Mn<sub>2</sub>GeSe<sub>4</sub> olivine | r2SCAN meta-GGA | enthalpy of formation: -0.67 eV atom⁻¹
bismuth tantalate (space group C2/c, No. 15) | HSE06 hybrid DFT | calculated min. direct gap: 4.40 eV [experiment: BiTaO4 (P-1): band gap = 2.77 eV (powder, UV-visible diffuse reflectance)]
Co<sub>2</sub>NiSi (space group F-43m, No. 216) | r2SCAN meta-GGA | volume per atom: 10.8 Å³ per atom
Ca<sub>2</sub>Hf<sub>5</sub>O<sub>12</sub> (space group P1, No. 1) | GGA-PBE | ρ: 8.01 g/cm³ | signed distance to the hull of all other phases (positive above): 18 meV/atom | E<sub>coh</sub> per atom: 7.24 eV atom⁻¹